KAg₂SbS₃ in P1̄ | r2SCAN+D4 | theoretical band-gap energy 1.97 eV
hexagonal InGaO3 in P63/mmc | r2SCAN+D3 | volume per atom 11.4 Å3/atom; vs experiment: volume 11.42 Å³/atom (diffraction)